compound; symmetry; system; theory; remark; volume per atom [Å3/atom]; experiment
ordered Sn0.5Ge0.25Si0.25; P3m1; (11-20) biaxial strain, ε = -0.75%; r2SCAN; -; 28; -
TiAuIn2; P4/mmm; -; HISS; -; 19; -
Ca2Au2PAs; P3m1; at 4 GPa; HSE06; -; 21; -
Ca3 In1 O1; Pm-3m; at a pressure of 6 GPa; LAK; -; 22; -
ordered Ta2.5Nb0.5S2; Cmmm; -; rVV10; -; 18; -
ZnPd2Cu; Fm-3m; +1.6% biaxial strain in the (110) plane; HSE03; -; 14; -
Ge1 La1 Ni1 Sn2; I4mm; -; WC; -; 22; -
wolframite-type nickel tungsten oxide; -; -; r2SCAN; not the ground state; 11; volume 10.65 Å³/atom (diffraction)